NaCoF4 (space group No. 65), -1.5% equibiaxial strain in (001) | PBE | magnetic moment 0.67 μB/atom
Be12Mn (space group I4/mmm) | r2SCAN+rVV10 | magnetic moment 0.14 μB/atom
Si7C4Ge3 (space group R3m) | PBE | formation energy 0.30 eV/atom
MgCd3Zn3O7 (space group No. 8) | PBE | lattice constant a 14.88 Å | lattice constant b 3.400 Å | lattice constant c 8.404 Å | density 5.619 g/cm³ | mean distance to the nearest neighbour 2.058 Å | β of the conventional cell 111.5 °
NaO3F (space group P213) | PBE0@PBE | theoretical band gap 6.17 eV
LuBiTa2Se8 (space group No. 8) | PET-MAD-S 1.6 (machine-learned potential) (remark: without LO-TO splitting) | highest zone-center phonon 298 cm-1
YScN2 (space group No. 156) | HSE06 | theoretical smallest direct gap 1.699 eV
ZrAlB4 (space group No. 47) | PBE | lattice constant a 3.112 Å | lattice constant b 3.424 Å | lattice constant c 5.321 Å | density 4.729 g/cm³ | mean distance to the nearest neighbour 1.990 Å | shortest distance from Zr to its first shell of neighbours 2.483 Å
Pb4SSeTe2 (space group Pm) | HSE06@PBE | theoretical smallest direct gap 0.840 eV
cubic SrTiO3 (space group Pm-3m) | PBE | volume 12.3 Å³/atom [experiment: volume = 11.85 Å³/atom (diffraction)]
InS, sheet | r2SCAN | electron effective mass 0.25 m_e
NbTi5C2N2 (space group C2), -2% biaxial strain in the (001) plane | PBEsol | density of states within about 0.2 eV of the Fermi level 0.588 states/eV per atom | energy relative to the unstrained cell 13.88 meV/atom | mean in-plane stress, positive in tension -9.810 GPa
AuScZn2 (space group No. 225) | PET-MAD-S 1.6 (machine-learned potential) | formation energy -0.49 eV/atom
MoReTe4 (space group No. 8) | LDA | density of states within about 0.2 eV of the Fermi level 0.425 states/eV per atom
Sr2Pb2ZrSnTi2O12 (space group No. 107), -1% equibiaxial strain in (110) | PBEsol | strain normal to the (110) plane 0.722 %
AgBiSe2 (space group No. 141) | PET-OMat-S (machine-learned potential) | formation energy -0.21 eV/atom [experiment: AgBiSe2 (P-3m1): formation enthalpy = -94.1 kJ/mol (298 K, EMF)]